DFT results

DFT-PBEsol run on cubic SrTiO3 finished: volume = 12 Å³ per atom [expt.: volume = 11.85 Å³/atom (diffraction)]
MACE-MPA-0 (machine-learned potential) run on GdSnN (P4/nmm) finished: formation energy = -0.8 eV per atom
PBEsol+SOC run on NiRh2 (I4/mmm), on the lattice of IrRh2 finished: density of states within about 0.2 eV of the Fermi level = 1.991 states/eV per atom, largest spin moment on one atom = 0.467 μB, largest orbital moment on one atom, in size = 0.057 μB
DFT-PBEsol run on Cd5SnS5Te (P3m1) finished: volume = 22 Å³ per atom
PET-OMat-S (machine-learned potential) run on Nb2IrPt5 (I4/mmm), -1% uniaxial strain parallel to [100] finished: lowest optical phonon at the zone centre (negative if imaginary) = 63.25 cm⁻¹
SG4 run on Zr3C (R-3c) finished: density of states within about 0.2 eV of the Fermi level = 0.874 states/eV per atom
r2SCAN+rVV10 run on SnMoS2Se2 (P3m1) finished: density of states within about 0.4 eV of the Fermi level = 0.342 states/eV per atom
DFT-PBEsol run on Ir2Si3 (P63/mmc) finished: elastic constant C33 = 459.2 GPa, elastic constant C44 = 98.11 GPa, Poisson's ratio (Hill average) = 0.367